{"formula": "In3GaNAs3", "sg": "Amm2", "xc": "GGA-PBEsol", "remark": "without LO-TO splitting", "maximum zone-center phonon frequency (no LO-TO splitting) [cm-1]": 438}
{"formula": "orthorhombic Cu2Sn3Al", "sg": "No. 42", "case": "-1.2% [010] uniaxial strain", "xc": "r²SCAN", "remark": "without LO-TO splitting", "maximum zone-center phonon frequency (no LO-TO splitting) [cm-1]": 181}
{"formula": "CuAl2-type In2Ag", "xc": "BEEF-vdW", "remark": "without LO-TO splitting", "maximum zone-center phonon frequency (no LO-TO splitting) [cm-1]": 141}
{"formula": "orthorhombic Au2K", "sg": "No. 74", "xc": "PET-OMAD-S (machine-learned potential)", "remark": "without LO-TO splitting", "maximum zone-center phonon frequency (no LO-TO splitting) [cm-1]": 144}
{"formula": "chalcopyrite zinc silicon nitride", "xc": "GGA-PBEsol", "remark": "without LO-TO splitting", "maximum zone-center phonon frequency (no LO-TO splitting) [cm-1]": 884}
{"formula": "Ga4SeS3", "sg": "Cm", "xc": "rVV10", "remark": "without LO-TO splitting", "maximum zone-center phonon frequency (no LO-TO splitting) [cm-1]": 334}
{"formula": "trigonal In2Se (indium(I) selenide)", "sg": "No. 164", "xc": "vdW-DF-cx", "remark": "without LO-TO splitting", "maximum zone-center phonon frequency (no LO-TO splitting) [cm-1]": 126}
{"formula": "hexagonal Cd2Ba", "sg": "No. 191", "xc": "DFT-LDA", "remark": "without LO-TO splitting", "maximum zone-center phonon frequency (no LO-TO splitting) [cm-1]": 130}
{"formula": "α-VSr2O4", "sg": "No. 139", "case": "biaxial ε_∥ = +2.4%, (100) plane", "xc": "GGA-PBEsol", "remark": "without LO-TO splitting", "maximum zone-center phonon frequency (no LO-TO splitting) [cm-1]": 592, "experiment": "unstrained VSr2O4 (I4/mmm): highest zone-centre phonon 605 cm⁻¹ (polycrystal, 280 K, Lorentz fit to infrared reflectivity)"}
{"formula": "rhombohedral BiZn2SbO6", "sg": "No. 148", "xc": "SevenNet-0 (machine-learned potential)", "remark": "without LO-TO splitting", "maximum zone-center phonon frequency (no LO-TO splitting) [cm-1]": 612}
{"formula": "beta-Sn", "sg": "I41/amd", "case": "-0.5% uniaxial strain along [001]", "xc": "PET-MAD-S 1.6 (machine-learned potential)", "remark": "without LO-TO splitting", "maximum zone-center phonon frequency (no LO-TO splitting) [cm-1]": 116, "experiment": "unstrained Sn (β-Sn, I41/amd): highest zone-centre phonon 132.5 cm⁻¹ (Γ5 mode, neutron scattering)"}
{"formula": "Ni3Si", "sg": "Pm-3m", "case": "+6.75% shear strain between [110] and [001]", "xc": "GGA-PBEsol", "remark": "without LO-TO splitting", "maximum zone-center phonon frequency (no LO-TO splitting) [cm-1]": 359}
{"formula": "orthorhombic Ni5Mn", "sg": "No. 65", "xc": "MACE-MPA-0 (machine-learned potential)", "remark": "without LO-TO splitting", "maximum zone-center phonon frequency (no LO-TO splitting) [cm-1]": 251}
{"formula": "orthorhombic SnMn2S4", "sg": "No. 65", "xc": "r²SCAN", "remark": "without LO-TO splitting", "maximum zone-center phonon frequency (no LO-TO splitting) [cm-1]": 307}
{"formula": "tetragonal Ni2ZrSi2", "sg": "No. 139", "case": "under an applied pressure of 10 GPa", "xc": "SevenNet-0 (machine-learned potential)", "remark": "without LO-TO splitting", "maximum zone-center phonon frequency (no LO-TO splitting) [cm-1]": 536}
{"formula": "TiAgF6", "sg": "P-1", "case": "+1.5% biaxial strain in the (001) plane", "xc": "GGA-PBEsol", "remark": "without LO-TO splitting", "maximum zone-center phonon frequency (no LO-TO splitting) [cm-1]": 619}
{"formula": "orthorhombic AlZnMoTi", "sg": "No. 47", "xc": "SevenNet-0 (machine-learned potential)", "remark": "without LO-TO splitting", "maximum zone-center phonon frequency (no LO-TO splitting) [cm-1]": 278}
{"formula": "GaNbO4", "sg": "F-43m", "xc": "MACE-MPA-0 (machine-learned potential)", "remark": "without LO-TO splitting", "maximum zone-center phonon frequency (no LO-TO splitting) [cm-1]": 918}
{"formula": "tetragonal AlGa4As5", "sg": "No. 119", "xc": "HSE", "remark": "without LO-TO splitting", "maximum zone-center phonon frequency (no LO-TO splitting) [cm-1]": 388}
{"formula": "monoclinic MgPSe2Br", "sg": "No. 12", "xc": "r²SCAN", "remark": "without LO-TO splitting", "maximum zone-center phonon frequency (no LO-TO splitting) [cm-1]": 384}
{"formula": "NaRhS2", "sg": "P-3m1", "case": "+1% uniaxial strain along [11-20]", "xc": "r²SCAN", "remark": "without LO-TO splitting", "maximum zone-center phonon frequency (no LO-TO splitting) [cm-1]": 325}
{"formula": "tetragonal CuPt2Zr", "sg": "No. 139", "case": "with the lattice vectors of TiPt2Cu", "xc": "HSE", "remark": "without LO-TO splitting", "maximum zone-center phonon frequency (no LO-TO splitting) [cm-1]": 248}
{"formula": "Sc2Ru2Al", "sg": "Immm", "xc": "r²SCAN", "remark": "without LO-TO splitting", "maximum zone-center phonon frequency (no LO-TO splitting) [cm-1]": 365}
{"formula": "tetragonal Ni4W", "sg": "No. 87", "xc": "MEAM (force field)", "remark": "without LO-TO splitting", "maximum zone-center phonon frequency (no LO-TO splitting) [cm-1]": 303}
{"formula": "monoclinic Pt2RbKCs2C4", "sg": "No. 8", "xc": "r²SCAN", "remark": "without LO-TO splitting", "maximum zone-center phonon frequency (no LO-TO splitting) [cm-1]": 1841}
{"formula": "monoclinic BiCd3ClI2", "sg": "No. 6", "xc": "HSE", "remark": "without LO-TO splitting", "maximum zone-center phonon frequency (no LO-TO splitting) [cm-1]": 180}
{"formula": "LaPdSn", "sg": "P-62m", "xc": "r²SCAN", "remark": "without LO-TO splitting", "maximum zone-center phonon frequency (no LO-TO splitting) [cm-1]": 167}
{"formula": "CdSe", "sg": "Fm-3m", "case": "-2.4% biaxial strain in the (110) plane", "xc": "vdW-DF-cx", "remark": "without LO-TO splitting", "maximum zone-center phonon frequency (no LO-TO splitting) [cm-1]": 143, "experiment": "unstrained CdSe (wurtzite, P63mc): zone-centre TO phonon 21 meV (300 K, E1)"}
{"formula": "cubic In2MgCa", "sg": "No. 225", "xc": "DFT-LDA", "remark": "without LO-TO splitting", "maximum zone-center phonon frequency (no LO-TO splitting) [cm-1]": 190}
{"formula": "YAsTe", "sg": "P4/nmm", "case": "at 4.5 GPa", "xc": "HSE", "remark": "without LO-TO splitting", "maximum zone-center phonon frequency (no LO-TO splitting) [cm-1]": 205}
{"formula": "orthorhombic Al2Ru", "sg": "No. 70", "case": "(100)-plane biaxial strain: +1%, cell clamped out of plane", "xc": "GGA-PBEsol", "remark": "without LO-TO splitting", "maximum zone-center phonon frequency (no LO-TO splitting) [cm-1]": 457}
{"formula": "AlZr2C MAX phase", "sg": "No. 194", "xc": "r²SCAN", "remark": "without LO-TO splitting", "maximum zone-center phonon frequency (no LO-TO splitting) [cm-1]": 567}